Calculated properties

According to r²SCAN, Li2SrTiO4 (I-42m) has a net magnetic moment of 0.00 μB/atom. According to r²SCAN, Na<sub>2</sub>CdS<sub>2</sub> (#142) has a net magnetic moment of 0.00 μB/atom. According to r2SCAN+rVV10, Pb<sub>2</sub>(SO<sub>4</sub>)F<sub>2</sub> (lead fluoride sulfate) (#15) has a volume of 14.2 Å³/atom. Experiment gives it a volume of 14.53 Å³/atom (diffraction). According to r2SCAN, harmonic, SrSm2BeO5 (P2221) has a lowest optical phonon at Γ (negative if imaginary) by r2SCAN of 15 cm⁻¹, a highest phonon at Γ without the LO shift by r2SCAN of 837 cm⁻¹, a lowest phonon among the waves that double the cell (negative if imaginary) by r2SCAN of 21 cm⁻¹, a most imaginary phonon (negative, or 0 if there is none) by r2SCAN of 0 cm⁻¹, a top of the phonon spectrum by r2SCAN of 837 cm⁻¹ and a mean phonon frequency by r2SCAN of 338 cm⁻¹. At the GGA-PBEsol level, NaCaCrF<sub>6</sub> (#163) shows a density of 3.18 g/cm³. At the r²SCAN level, HfPt5P (P4/mmm) shows a net magnetic moment of 0.00 μB/atom. According to a learned potential, which relaxed it where DFT didn't, LiSrGaN<sub>2</sub> (#156) has a volume, as a learned potential alone relaxes it of 12.69 Å³ per atom, a formation energy, as a learned potential alone relaxes it of -0.647 eV per atom and an energy above rivals, as a learned potential alone relaxes it of 90 meV per atom. According to r2SCAN+rVV10, CdPbPo<sub>2</sub> (#113) has a volume of 35.2 Å³/atom. According to r²SCAN, IrAlSi (#12) has a formation energy of -0.51 eV/atom. According to r²SCAN, ZnMo<sub>3</sub>S<sub>4</sub> (#1) has a volume of 17.8 Å³/atom. According to GW (G₀W₀@r2SCAN), LiBF<sub>4</sub> (lithium fluoroborate) (#63) (start: r²SCAN) has a calculated band gap of 14.57 eV. According to r²SCAN, Cs2AgFeCl6 (Fm-3m) has a volume of 27.2 Å³/atom.